Compound & Symmetry & System & Functional & Remark & Result & expt. \\
\hline
CdMnS$_2$ & Cm & - & PET-OMat-S (machine-learned potential) & - & G$_{VRH}$ 15.77 GPa; aggregate Young's modulus Y (VRH) 43.26 GPa; Poisson's ratio (Hill) 0.372; polycrystalline longitudinal elastic wave velocity v$_l$ 4.397 km/s; transverse acoustic velocity v$_T$ in polycrystalline form 1.986 km/s; Debye temperature (elastic) 231.0 K & - \\
HfZrTaN3 & P3m1 & - & PET-OMat-S (machine-learned potential) & without LO-TO splitting & maximum zone-center phonon frequency (no LO-TO splitting) 531 cm^-1 & - \\
FeNiB & Ima2 & +1.2% uniaxial strain along [010] & PBEsol & - & first-shell Fe bond distance (max.) 2.692 angstrom; mean lateral strain ε$_{lat}$ -0.361 % & - \\
C$_5$CrTa$_3$V & R3m & - & PBE & - & DOS spin polarization near E$_F$ 9.75 % & - \\
As$_2$CoFeNa$_2$ & P$\bar{4}$m2 & - & PET-OMat-S (machine-learned potential) & - & G$_{VRH}$ 28.54 GPa; aggregate Young's modulus Y (VRH) 70.53 GPa; elastic stiffness c11 101.9 GPa; elastic stiffness c12 26.68 GPa; elastic stiffness c13 28.89 GPa; elastic stiffness c33 49.63 GPa & - \\
fluorite-type CoSi2 & Fm-3m & -0.5% biaxial strain in the (111) plane & SevenNet-l3i5 (machine-learned potential) & - & strain energy E$_s$ 0.467 meV per atom; mean in-plane normal stress in the tension-positive convention -1.158 GPa & - \\
Al$_3$AsP$_2$ & P3m1 & - & PBE & - & E$_f$ -0.58 eV/atom & - \\
PtSiZr & Pnma & - & PBEsol & without LO-TO splitting & maximum zone-center phonon frequency (no LO-TO splitting) 384 cm^-1 & - \\
CdMnTe2 & Cm & +1.5% uniaxial strain along [010] & PBEsol & - & a-axis lattice constant 7.619 angstrom; unit cell dimension b 4.568 angstrom; cell parameter along the c axis 7.660 angstrom; ρ 5.560 g/cm^3; average nearest-neighbour interatomic distance 2.699 angstrom; shortest Cd–neighbor distance in the first coordination shell 2.782 angstrom & - \\
HfO$_5$W & C2 & - & HSE06 & - & theoretical VBM–CBM gap 3.73 eV & - \\
orthorhombic HfNbTi2O8 & Cmm2, orthorhombic & - & PET-OMat-S (machine-learned potential) & - & average volume per atom 11.6 Å³/atom & - \\
calcium hydride (CaH$_2$) & P4$_2$/mnm & at p = 16 GPa & PBE+D3(BJ) & - & theoretical lowest direct band-gap energy E$_{dir}$ 1.164 eV & - \\
PdCo3 & Fm-3m & - & PBE & doubtful: it includes the strain energy of another functional's geometry & E$_f$ 0.20 eV/atom & - \\
Co$_5$Pd$_2$ & C2/m & -1.5% biaxial strain parallel to (100) & PBEsol & doubtful & strain energy E$_s$ 6.858 meV per atom & - \\
AlCPW & P3m1 & - & PET-OMAD-S (machine-learned potential) & - & G$_{VRH}$ 43.91 GPa; aggregate Young's modulus Y (VRH) 120.2 GPa; elastic stiffness c11 256.5 GPa; elastic stiffness c12 190.9 GPa; elastic stiffness c13 93.37 GPa; elastic stiffness c33 178.1 GPa & - \\
CSnZr$_2$ MAX phase & - & -0.75% biaxial strain parallel to (0001) & PBE & - & density of states N(E) averaged over approximately E$_F$ ± 0.2 eV 0.407 states/eV per atom & - \\
O$_4$SiZr & I$\bar{4}$m2 & -3.6% biaxial strain parallel to (001) & rigid-ion Morse (force field) & doubtful: it relaxed to a cell whose proportions differ from the given one's by over 8%; without LO-TO splitting & maximum zone-center phonon frequency (no LO-TO splitting) 1114 cm^-1 & unstrained O4SiZr (zircon, tetragonal, I41/amd): highest zone-centre phonon 1008 cm⁻¹ (Raman spectroscopy) \\
Ba2PbHf3O9 & P4/mmm & at 5 GPa & PBE & - & average volume per atom 14.2 Å³/atom & - \\
alpha-gallium & - & +3.6% biaxial strain parallel to (100) & PBEsol & - & wavenumber of the lowest-lying optical phonon at the Brillouin zone centre (negative if imaginary) 71.95 cm^-1 & - \\
NbWMo & Fmm2 & +1.2% biaxial strain in the (001) plane & PET-OMat-S (machine-learned potential) & - & average volume per atom 16.9 Å³/atom & - \\
OSSn$_2$ & - & ultrathin sheet & HSE06@PBE & doubtful & IP 5.39 eV & - \\
ordered Sn$_{0.5}$Si$_{0.25}$Ge$_{0.25}$Se$_2$ & - & ultrathin sheet, strained +4.8% along both in-plane axes & PW91 & - & electron affinity χ 5.95 eV & - \\
Ge2SiCN4O2 & P1 & - & PBEsol & - & average electron effective mass 0.59 m0 & - \\
GeTe$_4$Y$_2$ & I$\bar{4}$m2 & - & r²SCAN & - & average electron effective mass 0.16 m0 & - \\
antifluorite Na2Se & Fm-3m & - & PW91 & - & average volume per atom 27.0 Å³/atom & volume 26.31 Å³/atom (diffraction) \\
inverse Heusler CoMn$_2$Si & - & - & RPBE & doubtful & net spin moment 0.75 μB per atom & - \\
B$_2$NP & R3m & +0.8% biaxial strain parallel to (11$\bar{2}$0) & LDA & - & wavenumber of the lowest-lying optical phonon at the Brillouin zone centre (negative if imaginary) 302.1 cm^-1 & - \\
tetragonal CePd2Si2 & I4/mmm, tetragonal & - & PBEsol & - & net spin moment 0.05 μB per atom & - \\
FeIrNi$_2$ & Fm$\bar{3}$m & - & MACE-MPA-0 (machine-learned potential) & - & E$_f$ 0.12 eV/atom & - \\
vanadium pentoxide (V$_2$O$_5$) & - & ultrathin sheet & LDA & - & electron affinity χ 7.12 eV & - \\
AgCuNa$_2$O$_4$ & Amm2 & +0.5% biaxial strain parallel to (100) & SevenNet-0 (machine-learned potential) & - & strain energy E$_s$ 0.189 meV per atom; mean in-plane normal stress in the tension-positive convention 0.399 GPa & - \\
lithium chromate (Li$_2$CrO$_4$) & Cmcm & - & PBEsol & without LO-TO splitting & maximum zone-center phonon frequency (no LO-TO splitting) 957 cm^-1 & - \\